First-principles data

formula, space group, case, method, remark, volume [Å³/atom], experiment
87R-silicon carbide, R3m, +2.4% biaxial strain in the (11-20) plane, DFT-PBEsol, -, 10.8, unstrained SiC (R3m): volume = 10.36 Å³/atom (diffraction)
UIrAl, P-62m, -, DFT (r2SCAN), doubtful, 18.9, -
ordered BaCoSi₀.₂₅Ge₀.₇₅, I4mm, -0.5% biaxial strain in the (001) plane, DFT-PBEsol, -, 25.5, -
C₆H₁₆Al₂Cl₄N₂, P1̄, -, PET-OMAD-S+D3(BJ) (machine-learned potential), -, 10.7, -
ordered Hf₀.₅Zr₀.₅SeTe, P3̄m1, +0.5% biaxial strain in the (0001) plane, r2SCAN+D3(BJ), -, 28.3, -
V₄N₃, I4/mmm, -, DFT (r2SCAN), -, 9.4, -
beta-CoGa, -, at 10 GPa, hybrid DFT (HSE06), -, 10.9, CoGa (Pm-3m) at ambient pressure: volume = 11.98 Å³/atom (diffraction)
MgMnRu₄Ga₂, P4/mmm, at 7.5 GPa, DFT (LDA), -, 12.7, -